In experiments on bulk Bi2Se2Te (alloy, R-3m), the band gap is 0.25 eV (ARPES at 10-80 K). We ran PBEsol+D3 on a sheet of Bi2Se2Te (R3m) (3 layers) (remark: doubtful: the gap is so narrow that the bands may be crossed or inverted) and found that its theoretical E_g^dir is 0.137 eV.

When Ta3Mo2Fe(1 1 0) surface (No. 123) (4.5 Å film) is calculated with DFT-HSE06, the theoretical energy band gap is 0.00 eV.

When HgZn4S4Se (No. 44) is calculated with Stillinger-Weber (force field), the G_Hill is 26.09 GPa, the Hill Young's modulus E_H is 70.48 GPa, the VRH Poisson's ratio is 0.351, the longitudinal sound speed in the polycrystalline material is 4.681 km s⁻¹, the S-wave velocity of the polycrystalline material is 2.245 km s⁻¹ and the Debye temperature from elastic wave velocities is 270.4 K.

When a neutral Ag vacancy (site 2 of 2) in Ag2HgI4 (I-4) (35-atom cell, from the pure elements) is calculated with DFT (LDA) (remark: doubtful: it includes the strain energy of another functional's geometry), the formation energy E_f is 0.85 eV.

When Mg3Ag2Ga4Al2(10-10) surface (No. 164) (7.6 Å film) is calculated with DFT-HSE06, the theoretical energy band gap is 0.00 eV.

When LaPt2B2C(1 0 0) surface (No. 139) (5.8 Å film) is calculated with DFT-r2SCAN, the vacuum work function is 4.07 eV.

As measured, ZrO2 (P21/c) has a band gap of 5.5 eV. We ran LAK on ZrO2 (No. 125) and found that its theoretical energy band gap is 4.72 eV.

When a neutral N vacancy (6-fold site) in Ca3MnN3 (Cmcm) (56-atom cell) is calculated with HISS (remark: doubtful), the total magnetization of the cell is 1 μB.

We ran DFT-PBEsol on Hf3ZrCo2(1 1 0) surface (No. 26) (7.6 Å film) and found that its vacuum work function is 3.51 eV.

When a neutral missing boron atom (v_B) in IrB (No. 194) (32-atom cell) is calculated with DFT-PBEsol, the electronic density of states near the Fermi level (within about 0.4 eV) is 0.302 states/eV per atom.

We ran HISS on Hf2InN (P63/mmc) and found that its electronic density of states near the Fermi level (within about 0.4 eV) is 0.278 states/eV per atom.

When HfTaN(1 0 0) surface (No. 129) (6.5 Å film) is calculated with vdW-DF-cx, the theoretical energy band gap is 0.00 eV.